formula	space group	case	functional	result	experiment
magnesium zinc oxide (MgZn4O5)	C2/m, No. 12	Sn-for-Zn substitution (site 1 of 2), sublattice concentration 1/12	DFT-PBEsol	a-axis lattice constant 10.14 angstrom; b lattice parameter 3.054 angstrom; length of lattice vector c 7.485 angstrom; doped-site bond distance d_avg, averaged over the 6 nearest neighbours 2.325 angstrom; change in cell volume per atom 4.821 %	-
Hf3CN2	P2/m	O substituting for N (site 1 of 3), 25% O	DFT (r2SCAN)	a-axis lattice constant 5.610 angstrom; b lattice parameter 3.223 angstrom; length of lattice vector c 7.858 angstrom; doped-site bond distance d_avg, averaged over the 6 nearest neighbours 2.349 angstrom; change in cell volume per atom 0.335 %	-
palladium nickel germanide (PdNiGe2)	Pmn21, No. 31	-	DFT-PBEsol	a-axis lattice constant 3.485 angstrom; b lattice parameter 5.574 angstrom; length of lattice vector c 5.989 angstrom; crystal density 8.859 g/cm^3; nearest-neighbor distance averaged over all atoms 2.405 angstrom; closest atom–atom distance 2.399 angstrom	-
Ga5As2Sb3	Cm	-	DFT-PBEsol	a-axis lattice constant 7.294 angstrom; b lattice parameter 4.214 angstrom; length of lattice vector c 17.33 angstrom	-
Cu3Sn intermetallic	Pmmn, No. 59	-	DFT-PBE	a-axis lattice constant 4.322 angstrom; b lattice parameter 5.490 angstrom; length of lattice vector c 4.927 angstrom; crystal density 8.788 g/cm^3; nearest-neighbor distance averaged over all atoms 2.639 angstrom; mean Sn–neighbor distance (12 nearest neighbors) 2.776 angstrom	a = 4.32, b = 5.49, c = 4.74 Å (diffraction, on the paper's own axes), density 8.9 g/cm³ (orthorhombic Cu3Ti type)
PdNiSi2	Pmn21	-	DFT-PBEsol	a-axis lattice constant 3.392 angstrom; b lattice parameter 5.363 angstrom; length of lattice vector c 5.825 angstrom; crystal density 6.936 g/cm^3; nearest-neighbor distance averaged over all atoms 2.332 angstrom; closest atom–atom distance 2.330 angstrom	-
NbWSSe3	Pm, No. 6	-	PBE+D3(BJ)	a-axis lattice constant 5.756 angstrom; b lattice parameter 3.321 angstrom; length of lattice vector c 12.44 angstrom; lattice parameter β (conventional cell) 90.00 degrees	-
YNi2B2C	I4/mmm	Mn substituting for Ni, 25% Mn	DFT-PBE	a-axis lattice constant 3.543 angstrom; length of lattice vector c 10.57 angstrom; doped-site bond distance d_avg, averaged over the 4 nearest neighbours 2.080 angstrom; change in cell volume per atom 1.478 %	-
magnesium zinc oxide (MgZn3O4)	P3m1, No. 156	La-for-Mg substitution, sublattice concentration 1/4	DFT (r2SCAN)	a-axis lattice constant 3.322 angstrom; length of lattice vector c 10.45 angstrom; doped-site bond distance d_avg, averaged over the 4 nearest neighbours 2.241 angstrom; change in cell volume per atom 5.227 %	-
hafnium tin oxide (HfSnO4)	I41/amd, No. 141	vanadium-for-Hf substitution, sublattice concentration 1/4	DFT-PBE	a-axis lattice constant 6.769 angstrom; length of lattice vector c 6.840 angstrom; doped-site bond distance d_avg, averaged over the 8 nearest neighbours 2.204 angstrom; change in cell volume per atom -2.342 %	-
delta-tungsten mononitride	P-6m2, No. 187	O-for-N substitution, sublattice concentration 1/18	DFT-PBEsol	a-axis lattice constant 2.847 angstrom; length of lattice vector c 2.912 angstrom; doped-site bond distance d_avg, averaged over the 6 nearest neighbours 2.307 angstrom; change in cell volume per atom 1.147 %	-
potassium sodium magnesium fluoride (KNaMg2F6)	P4/mmm, No. 123	Rb-for-K substitution, sublattice concentration 1/4	DFT-PBEsol	a-axis lattice constant 3.959 angstrom; length of lattice vector c 7.914 angstrom; doped-site bond distance d_avg, averaged over the 12 nearest neighbours 2.853 angstrom; change in cell volume per atom 0.671 %	-
tantalum tungsten oxide (TaWO4)	Cmmm, No. 65	Br-for-O substitution (next to 2 Ta and 1 W), 12.5% Br doping	DFT (r2SCAN)	a-axis lattice constant 7.583 angstrom; b lattice parameter 6.823 angstrom; length of lattice vector c 2.978 angstrom; doped-site bond distance d_avg, averaged over the 3 nearest neighbours 2.509 angstrom; change in cell volume per atom 12.16 %	-
Pb3ZrTi2O9	P4mm	N substituting for O (site 6 of 6), 1 in 18	DFT-PBE	a-axis lattice constant 3.894 angstrom; length of lattice vector c 14.26 angstrom; average distance from the impurity site to its closest neighbour 1.846 angstrom; change in cell volume per atom -0.228 %	-
barium strontium fluoride (BaSr3F8)	R-3m, No. 166	-	DFT-PBEsol	a-axis lattice constant 4.148 angstrom; length of lattice vector c 40.60 angstrom	-
tungsten molybdenum selenide (WMoSe4)	C2/m, No. 12	-	PBE+D3(BJ)	a-axis lattice constant 26.14 angstrom; b lattice parameter 3.279 angstrom; length of lattice vector c 5.680 angstrom; crystal density 8.328 g/cm^3; nearest-neighbor distance averaged over all atoms 2.529 angstrom; lattice parameter β (conventional cell) 102.5 degrees	-